Computed values

DFT (PBE) predicts that B19 PtV has an E_f of -0.56 eV atom⁻¹.

r2SCAN meta-GGA gives Be₃La₂Si (space group No. 191) an E_f of -0.18 eV atom⁻¹.

r2SCAN meta-GGA gives SiTa₄Te₄ (space group No. 72) an E_f of -0.60 eV atom⁻¹.

r2SCAN meta-GGA gives RuCO3 (space group R-3c) an E_f of -1.02 eV atom⁻¹.

DFT (PBEsol) gives PbPtS₂ (space group No. 100) an E_f of -0.41 eV atom⁻¹.

r2SCAN meta-GGA gives tetragonal PSn an E_f of -0.01 eV atom⁻¹.

r²SCAN+U predicts that spinel CrGeLiO₄ (space group No. 74) has an E_f of -2.24 eV atom⁻¹.

r2SCAN meta-GGA predicts that F₆KLaPb (space group No. 44) has an E_f of -3.51 eV atom⁻¹.

r2SCAN meta-GGA predicts that Ge₂InO₈Sb (space group No. 15) has an E_f of -1.74 eV atom⁻¹.

r2SCAN meta-GGA predicts that F₇SnY (space group No. 44) has an E_f of -3.42 eV atom⁻¹.

r2SCAN meta-GGA predicts that L12 YPt3 (space group Pm-3m) has an E_f of -1.06 eV atom⁻¹. Experimentally, YPt3 (Pm-3m) has a formation enthalpy of -348 kJ/mol (give or take 0.021, by direct synthesis calorimetry).

r2SCAN meta-GGA gives LaPdSi3 (space group I4mm) an E_f of -0.72 eV atom⁻¹.